Zr2FeSi3 (P63/mmc) | DFT (PBEsol) | average volume per atom: 14.3 A^3/atom
Pd3Ni3Ag2AuSn6 (R3), ε_biax = +2% in the (10-10) plane | HSE06 hybrid DFT | average volume per atom: 18.4 A^3/atom
BeCu2PbTe4 (Fmm2) | SevenNet-0 (machine-learned potential) | average volume per atom: 28.7 A^3/atom
Hg3SeTe2 (Cc) | PET-MAD-S 1.6 (machine-learned potential) | average volume per atom: 33.5 A^3/atom
MoS2 (moly disulfide) (R-3m) | r²SCAN+rVV10 | average volume per atom: 19.6 A^3/atom [measured: MoS2 (R3m): volume 17.61 Å³/atom (diffraction)]
Mg3Zn3S5Se (P1), uniaxially strained by -1.2% along [100] | PET-OMAD-S (machine-learned potential) | average volume per atom: 21.3 A^3/atom
RbK2P (P4/mmm), P4/mmm ordered phase, 67% dissimilar pairs | SevenNet-l3i5 (machine-learned potential) | average volume per atom: 37.2 A^3/atom
Sc2IrNi2Pt (C2/c) | HISS | average volume per atom: 15.0 A^3/atom
Ca2Ag (P-62m) | r2SCAN meta-GGA | average volume per atom: 30.7 A^3/atom
β-plumbous oxide, uniaxially strained by -1.6% along [001] | r²SCAN+D3(BJ) | average volume per atom: 19.3 A^3/atom [measured: unstrained PbO (Pbcm): volume 19.08 Å³/atom (diffraction)]
RbLiO6 (C2/m) | MACE-MPA-0 (machine-learned potential) (remark: doubtful: it relaxed to a cell whose proportions differ from the given one's by over 8%) | average volume per atom: 16.0 A^3/atom
Ti2Sn2S5Se3 (P3m1), at 2 GPa | HSE06+D3 | average volume per atom: 21.1 A^3/atom
Ti2Pd2GaSb (Ama2), under 2.5 GPa | PET-OMat-S+D3(BJ) (machine-learned potential) | average volume per atom: 17.9 A^3/atom
KCu4S3 (P4/mmm), ε_biax = -1% in the (001) plane | HSE03 | average volume per atom: 17.6 A^3/atom
Ta5TiGa2C2 (Amm2) | SCAN+rVV10 | average volume per atom: 14.2 A^3/atom
Sn3Mg2Se2Te3 (Immm) | HSE06 hybrid DFT | average volume per atom: 27.9 A^3/atom
MgHg2SSe2 (P3m1) | PET-OMat-S (machine-learned potential) | average volume per atom: 22.5 A^3/atom
Zr4Co4AlSn (C2/m) | MACE-MPA-0 (machine-learned potential) | average volume per atom: 16.7 A^3/atom
TaSi4C5 (P3m1) | r2SCAN meta-GGA | average volume per atom: 11.1 A^3/atom
UGeSe (I4/mmm) | r2SCAN meta-GGA (remark: doubtful) | average volume per atom: 22.6 A^3/atom [measured: volume 21.87 Å³/atom (diffraction)]
Cu5Au2Al (I4/mmm) | DFT (PBEsol) | average volume per atom: 13.1 A^3/atom
Ni2Ge (dinickel germanide) (P63/mmc) | PET-OMat-S (machine-learned potential) | average volume per atom: 11.8 A^3/atom
YSc4Ru5 (P4/mmm) | DFT (PBEsol) | average volume per atom: 16.5 A^3/atom
Pd5P (C2/m) | r2SCAN meta-GGA | average volume per atom: 14.8 A^3/atom